Computed values

When SnCd2ZnSe4 (space group P1) is calculated with HSE06, the cell volume per atom is 28 Å^3/atom.
We ran LDA on KNbO3 (space group Amm2) and found that its cell volume per atom is 12 Å^3/atom. As measured, KNbO3 (Amm2) has a volume of 12.94 Å³/atom (diffraction).
We ran PBEsol on tetragonal BaSr$_2$MgSb$_2$O (space group I4mm, tetragonal) and found that its cell volume per atom is 29 Å^3/atom.
We ran r²SCAN+rVV10 on trigonal NiSb$_4$Te$_7$ (space group P-3m1, trigonal) (P = 4 GPa) and found that its cell volume per atom is 27 Å^3/atom.
We ran PBEsol on monoclinic Sr$_2$CaIrS$_6$ (space group P2$_1$/c, monoclinic) and found that its cell volume per atom is 22 Å^3/atom.
When hexagonal HfTiAl (space group P6$_3$/mmc, hexagonal) is calculated with HSE06, the cell volume per atom is 18 Å^3/atom.
When layered perovskite strontium pyroniobate (space group Cmc2$_1$, orthorhombic) is calculated with PET-OMat-S (machine-learned potential), the cell volume per atom is 14 Å^3/atom. In experiments on Sr2Nb2O7 (Cmc21), the volume is 13.58 Å³/atom (diffraction).
When AlB3As4 (space group R3m) is calculated with PET-OMat-S (machine-learned potential), the cell volume per atom is 16 Å^3/atom.
We ran r2SCAN on monoclinic La$_2$CoAg (space group P2$_1$/m, monoclinic) (-0.75% [010] uniaxial strain) and found that its cell volume per atom is 25 Å^3/atom.
When Sr2MnWO6 (space group No. 14) is calculated with CHGNet 0.3.0 (machine-learned potential) (remark: not the ground state), the cell volume per atom is 14 Å^3/atom. In experiments on it, the volume is 12.92 Å³/atom (diffraction).
We ran SOGGA on tetragonal CuAgSb$_2$N$_4$ (space group I-4, tetragonal) and found that its cell volume per atom is 14 Å^3/atom.
We ran MACE-MPA-0 (machine-learned potential) on trigonal CaScCu$_2$Ge$_2$ (space group P-3m1, trigonal) and found that its cell volume per atom is 19 Å^3/atom.